| Formula | Symmetry | Case | Functional | Remark | Calculated band gap [eV] | experiment |
|---|---|---|---|---|---|---|
| Zn2SnS4 | I-42m | - | r2SCAN+rVV10 | - | 2.12 | - |
| CuHg2GaS4 | I-4 | - | HSE06 | - | 0.98 | - |
| RbCrV2O7 | P2/c | - | HSE06 | - | 3.06 | - |
| NaMnF4 | P21/c | - | HSE06 | - | 3.87 | - |
| In5SnSb3Te | P1 | - | HSE06 | - | 0.21 | - |
| ZrMoO4 | I4_1/amd | - | HSE06 | - | 3.14 | - |
| barium metaniobate | Pmma | - | r2SCAN+rVV10 | - | 2.35 | BaNb2O6 (C2221): band gap 3.77 eV (powder, diffuse reflectance) |
| corundum-type indium oxide | R-3c | start: r²SCAN | GW (G0W0 from r2SCAN) | - | 3.09 | band gap 3.0 eV (corundum type, approximate) |
| SrPd2Bi2 | P2_1/m | - | HSE06 | - | 0.00 | SrPd2Bi2 (CaBe2Ge2 type, P4/nmm): band gap 0 eV (a metal, no gap) |
| Ruddlesden-Popper Sr3Fe2O6 | - | - | HSE06 | - | 3.23 | - |
| SrCeN2 | R-3m | - | DD-r2SCANH with spin-orbit coupling | - | 2.18 | - |
| lanthanum oxysulfate | C2/c | - | HSE06 | - | 6.78 | band gap 5.3 eV (monoclinic) |
| ordered AgGa0.5Al0.5O2 | P2/c | - | HSE06 | - | 2.45 | - |
| Y3Ni5Al19 | Cmcm | - | r²SCAN | - | 0.00 | - |
| Ba2PtO3 | Immm | - | r²SCAN | - | 0.38 | - |
| Li6Nb2O7 | C2/c | - | HSE06 | - | 1.22 | - |
| zinkosite (zinc sulfate) | - | - | HSE06 | - | 6.24 | - |
| SrIn2Te2Se2 | Cccm | - | evGW0 | - | 2.66 | - |
| γ-magnesium orthogermanate | - | - | DD-r2SCANH with spin-orbit coupling | - | 7.05 | Mg2GeO4 (spinel, Fd-3m): optical gap 5.1 eV (film, spectroscopic ellipsometry) |
| ordered CuIn0.5Al0.5Se2 | I-4 | - | r²SCAN | - | 0.69 | - |
| AgTaO3 | R-3c | - | evGW0 | - | 3.96 | - |
| NaNiIO6 | P312 | - | r2SCAN+U | - | 1.97 | - |
| Cu2ZnSnTeSe3 | Cm | - | HSE06+D3 | - | 0.69 | - |
| PtSbTe | P2_13 | - | r2SCAN+rVV10 | - | 0.00 | - |
| MgCdSi2P4 | I-4 | - | r²SCAN | - | 1.72 | - |
| Ca6SnO8 | Fm-3m | - | r2SCANh | - | 4.76 | - |
| InAlAs2 | R3m | - | HSE06+D3 | - | 1.58 | - |
| ScInTe3 | Cmc2_1 | start: r²SCAN | GW (G0W0 from r2SCAN) | - | 1.48 | - |
| gallium(III) sulfide | C2/c | - | r²SCAN | - | 0.57 | Ga2S3 (Cc): band gap 3.2 eV |
| Tb5SiSe5 | C2/m | - | r2SCAN+rVV10 | 4f levels left out | 0.00 | - |
| Rb2RuONBr5 | Pnma | - | G0W0 with spin-orbit coupling | - | 3.61 | - |
| Ce5AgSn3 | P63/mcm | - | r2SCAN+rVV10 | - | 0.00 | - |